Simulation summary

* Nd<sub>3</sub>HO<sub>4</sub> (space group Pmma, no. 51): r2SCAN formation energy per atom -3.11 eV/atom
* IrTeBr (space group Pmmn): r2SCAN+D4 density 8.63 g/cc, density of states at the Fermi energy 0.051 per eV per atom
* Mn2Pt3O8 (space group R-3m): r2SCAN+U theoretical bandgap energy 0.71 eV
* NaPF<sub>6</sub> (space group R-3m, no. 166): HSE06 formation energy per atom -2.85 eV/atom
* SrInGe (space group P63/mmc): r2SCAN shear modulus μ 28 GPa, elastic modulus 68 GPa
* Fe3Ni3Si2 (space group R3m): r2SCAN highest magnetic moment on any atom 2.97 μB, μ<sub>0M</sub> 0.00 T, modulus of the electron spin polarization P(E<sub>F</sub>) 0.0 %, FM stabilisation energy against the most favourable competing order -4 meV per magnetic atom
* UMgSn (space group P4/nmm, no. 129): PBE formation energy per atom 0.09 eV/atom
* SrSmFeO<sub>4</sub> (space group I4mm, no. 107): r2SCAN linear response, mean field Néel temperature in the mean-field approximation (linear response) 902 K
* CuFe<sub>3</sub>O<sub>6</sub> (space group Cm, no. 8): HSE06 theoretical smallest direct band-gap energy E<sub>g</sub>,dir 1.76 eV
* LuScO3 (space group R-3): PBE atomic volume 12.9 Å³ per atom
* CsBaGa2Sn2 (space group P63/mmc): r2SCAN density 5.12 g/cc, formation energy ΔE<sub>cp</sub> relative to the most competing phases 42 meV atom⁻¹, cohesive energy E<sub>c</sub> 2.97 eV/atom, density of states at the Fermi energy 0.20 per eV per atom
* Cs4SnTe2Se (space group Cm): r2SCAN+rVV10 formation energy per atom -1.10 eV/atom
* Hf<sub>2</sub>Pt<sub>2</sub>In (space group P4<sub>2</sub>/mnm, no. 136): r2SCAN atomic volume 19.1 Å³ per atom
* SrTiN2 (space group P4/nmm): DD-r2SCANH with spin-orbit coupling bandgap difference (lowest direct − fundamental, DD-r2SCANH) 0.00 eV
* Ba<sub>3</sub>FeS<sub>5</sub> (space group I4/mcm, no. 140): r2SCAN atomic volume 27.0 Å³ per atom [lab value: Ba3FeS5 (Pnma): volume = 27.94 Å³/atom (diffraction)]
* ScCoSn (space group Cm, no. 8): r2SCAN formation energy per atom -0.25 eV/atom